Computed values

* ZnBeO2 (space group Pna21), temperature: 300: HSE lattice thermal conductivity in its best direction at 300 K by the Boltzmann equation in HSE06 23.82 W/(m K), mean lattice thermal conductivity with one isotope of each element at 300 K by the Boltzmann equation in HSE06 23.71 W/(m K), share of the heat-carrying phonons' scattering that is by four-phonon collisions at 300 K by the Boltzmann equation in HSE06 3.7 %, free path beyond which half of the heat is carried at 300 K by the Boltzmann equation in HSE06 196.2 nm, lattice thermal conductivity along a at 300 K by the Boltzmann equation in HSE06 20.34 W/(m K), lattice thermal conductivity along b at 300 K by the Boltzmann equation in HSE06 23.74 W/(m K)
* monazite-type BiPO4 (space group P21/c), temperature: 300: HSE lattice thermal conductivity in its best direction at 300 K by the Boltzmann equation in HSE06 1.52 W/(m K), mean lattice thermal conductivity with one isotope of each element at 300 K by the Boltzmann equation in HSE06 1.22 W/(m K), share of the heat-carrying phonons' scattering that is by four-phonon collisions at 300 K by the Boltzmann equation in HSE06 15.7 %, free path beyond which half of the heat is carried at 300 K by the Boltzmann equation in HSE06 1.4 nm, lattice thermal conductivity along a at 300 K by the Boltzmann equation in HSE06 1.48 W/(m K), lattice thermal conductivity along b at 300 K by the Boltzmann equation in HSE06 1.13 W/(m K)
* rhombohedral Al4C3, temperature: 300: HSE lattice thermal conductivity in its best direction at 300 K by the Boltzmann equation in HSE06 29.62 W/(m K), mean lattice thermal conductivity with one isotope of each element at 300 K by the Boltzmann equation in HSE06 29.41 W/(m K), share of the heat-carrying phonons' scattering that is by four-phonon collisions at 300 K by the Boltzmann equation in HSE06 4.0 %, free path beyond which half of the heat is carried at 300 K by the Boltzmann equation in HSE06 56.1 nm, lattice thermal conductivity along a at 300 K by the Boltzmann equation in HSE06 29.62 W/(m K), lattice thermal conductivity along b at 300 K by the Boltzmann equation in HSE06 29.62 W/(m K)
* pseudobrookite Sc2TiO5: HSE lattice thermal conductivity in its best direction at 300 K by the Boltzmann equation in HSE06 9.61 W/(m K)
* CuAu-I ordered InGaAs2, temperature: 300: HSE lattice thermal conductivity in its best direction at 300 K by the Boltzmann equation in HSE06 23.00 W/(m K), mean lattice thermal conductivity with one isotope of each element at 300 K by the Boltzmann equation in HSE06 22.02 W/(m K), share of the heat-carrying phonons' scattering that is by four-phonon collisions at 300 K by the Boltzmann equation in HSE06 11.1 %, free path beyond which half of the heat is carried at 300 K by the Boltzmann equation in HSE06 230.0 nm, lattice thermal conductivity along a at 300 K by the Boltzmann equation in HSE06 23.00 W/(m K), lattice thermal conductivity along b at 300 K by the Boltzmann equation in HSE06 23.00 W/(m K); vs measured: In0.5Ga0.5As (alloy, F-43m): thermal conductivity 0.05 W/(cm K) (polycrystal, lattice part, minimum of the alloy series)
* Bi1 Ca1 La1 O6 Sr1 (space group Pc), temperature: 300: HSE lattice thermal conductivity in its best direction at 300 K by the Boltzmann equation in HSE06 2.34 W/(m K), mean lattice thermal conductivity with one isotope of each element at 300 K by the Boltzmann equation in HSE06 2.27 W/(m K), share of the heat-carrying phonons' scattering that is by four-phonon collisions at 300 K by the Boltzmann equation in HSE06 16.1 %, free path beyond which half of the heat is carried at 300 K by the Boltzmann equation in HSE06 38.9 nm, lattice thermal conductivity along a at 300 K by the Boltzmann equation in HSE06 2.34 W/(m K), lattice thermal conductivity along b at 300 K by the Boltzmann equation in HSE06 2.29 W/(m K)
* brownmillerite Ca2Al2O5: HSE lattice thermal conductivity in its best direction at 300 K by the Boltzmann equation in HSE06 6.07 W/(m K)
* marcasite-type RuP2 (space group Pnnm): HSE lattice thermal conductivity in its best direction at 300 K by the Boltzmann equation in HSE06 57.75 W/(m K), rise in the lattice thermal conductivity in HSE06 at 300 K with one isotope of each element 10.4 %
* Al1 Cu2 Ga1 O4 (space group P-3m1): HSE lattice thermal conductivity in its best direction at 300 K by the Boltzmann equation in HSE06 51.96 W/(m K)
* Ca1 O6 Pb1 Ti2 (space group Amm2): HSE lattice thermal conductivity in its best direction at 300 K by the Boltzmann equation in HSE06 4.93 W/(m K)
* Bi1 Mo1 O4 (space group P-1), temperature: 300: HSE (remark: without scattering by spins) lattice thermal conductivity in its best direction at 300 K by the Boltzmann equation in HSE06 2.37 W/(m K), mean lattice thermal conductivity with one isotope of each element at 300 K by the Boltzmann equation in HSE06 2.05 W/(m K), lattice thermal conductivity along a at 300 K by the Boltzmann equation in HSE06 2.18 W/(m K), lattice thermal conductivity along b at 300 K by the Boltzmann equation in HSE06 1.64 W/(m K), lattice thermal conductivity along c at 300 K by the Boltzmann equation in HSE06 2.28 W/(m K)
* Cd1 Cu2 S2 Si1 Te2 (space group C2): HSE lattice thermal conductivity in its best direction at 300 K by the Boltzmann equation in HSE06 3.64 W/(m K)
* Li1 Ni1 O4 V1 (space group P4122), temperature: 300: HSE (remark: without scattering by spins) lattice thermal conductivity in its best direction at 300 K by the Boltzmann equation in HSE06 4.52 W/(m K), mean lattice thermal conductivity with one isotope of each element at 300 K by the Boltzmann equation in HSE06 4.52 W/(m K), lattice thermal conductivity along a at 300 K by the Boltzmann equation in HSE06 4.49 W/(m K), lattice thermal conductivity along b at 300 K by the Boltzmann equation in HSE06 4.49 W/(m K), lattice thermal conductivity along c at 300 K by the Boltzmann equation in HSE06 4.52 W/(m K)
* Na2 Te3 Zr1 (space group C2/m): HSE lattice thermal conductivity in its best direction at 300 K by the Boltzmann equation in HSE06 0.86 W/(m K), rise in the lattice thermal conductivity in HSE06 at 300 K with one isotope of each element 0.31 %
* Cd2Si2As3P (space group C2): HSE lattice thermal conductivity in its best direction at 300 K by the Boltzmann equation in HSE06 10.02 W/(m K)
* Zn4TeSe3 (space group R3m), temperature: 300: HSE lattice thermal conductivity in its best direction at 300 K by the Boltzmann equation in HSE06 11.97 W/(m K), mean lattice thermal conductivity with one isotope of each element at 300 K by the Boltzmann equation in HSE06 11.62 W/(m K), share of the heat-carrying phonons' scattering that is by four-phonon collisions at 300 K by the Boltzmann equation in HSE06 15.0 %, free path beyond which half of the heat is carried at 300 K by the Boltzmann equation in HSE06 105.8 nm, lattice thermal conductivity along a at 300 K by the Boltzmann equation in HSE06 11.97 W/(m K), lattice thermal conductivity along b at 300 K by the Boltzmann equation in HSE06 11.97 W/(m K)
* BaSe3 (space group P-421m), temperature: 300: HSE lattice thermal conductivity in its best direction at 300 K by the Boltzmann equation in HSE06 0.91 W/(m K), mean lattice thermal conductivity with one isotope of each element at 300 K by the Boltzmann equation in HSE06 0.88 W/(m K), share of the heat-carrying phonons' scattering that is by four-phonon collisions at 300 K by the Boltzmann equation in HSE06 8.5 %, free path beyond which half of the heat is carried at 300 K by the Boltzmann equation in HSE06 11.5 nm, lattice thermal conductivity along a at 300 K by the Boltzmann equation in HSE06 0.91 W/(m K), lattice thermal conductivity along b at 300 K by the Boltzmann equation in HSE06 0.91 W/(m K); vs measured: thermal conductivity 1.07 W/(m K) (polycrystal, 295 K, total thermal conductivity of a semiconductor)
* Al2(CN2)3 (space group R-3c): HSE lattice thermal conductivity in its best direction at 300 K by the Boltzmann equation in HSE06 17.27 W/(m K)
* Bi1 O3 Y1 (space group R3c), temperature: 300: HSE lattice thermal conductivity in its best direction at 300 K by the Boltzmann equation in HSE06 4.49 W/(m K), mean lattice thermal conductivity with one isotope of each element at 300 K by the Boltzmann equation in HSE06 4.32 W/(m K), share of the heat-carrying phonons' scattering that is by four-phonon collisions at 300 K by the Boltzmann equation in HSE06 10.0 %, free path beyond which half of the heat is carried at 300 K by the Boltzmann equation in HSE06 49.1 nm, lattice thermal conductivity along a at 300 K by the Boltzmann equation in HSE06 4.49 W/(m K), lattice thermal conductivity along b at 300 K by the Boltzmann equation in HSE06 4.49 W/(m K)
* Mg1 O4 Sb2 (space group P42/mbc): HSE lattice thermal conductivity in its best direction at 300 K by the Boltzmann equation in HSE06 5.84 W/(m K)
* Ca1 Po1 (space group Fm-3m): HSE lattice thermal conductivity in its best direction at 300 K by the Boltzmann equation in HSE06 7.53 W/(m K)
* Ag1 Ga1 S4 Zn2 (space group I-42m), temperature: 300: HSE lattice thermal conductivity in its best direction at 300 K by the Boltzmann equation in HSE06 5.88 W/(m K), mean lattice thermal conductivity with one isotope of each element at 300 K by the Boltzmann equation in HSE06 5.76 W/(m K), share of the heat-carrying phonons' scattering that is by four-phonon collisions at 300 K by the Boltzmann equation in HSE06 23.0 %, free path beyond which half of the heat is carried at 300 K by the Boltzmann equation in HSE06 136.5 nm, lattice thermal conductivity along a at 300 K by the Boltzmann equation in HSE06 5.88 W/(m K), lattice thermal conductivity along b at 300 K by the Boltzmann equation in HSE06 5.88 W/(m K)
* Ag2ZnGeTe4 (space group I-4): HSE lattice thermal conductivity in its best direction at 300 K by the Boltzmann equation in HSE06 1.63 W/(m K)
* MgVO3 (space group Cmcm), temperature: 300: HSE (remark: without scattering by spins) lattice thermal conductivity in its best direction at 300 K by the Boltzmann equation in HSE06 15.91 W/(m K), mean lattice thermal conductivity with one isotope of each element at 300 K by the Boltzmann equation in HSE06 14.86 W/(m K), lattice thermal conductivity along a at 300 K by the Boltzmann equation in HSE06 15.68 W/(m K), lattice thermal conductivity along b at 300 K by the Boltzmann equation in HSE06 12.70 W/(m K), lattice thermal conductivity along c at 300 K by the Boltzmann equation in HSE06 15.91 W/(m K)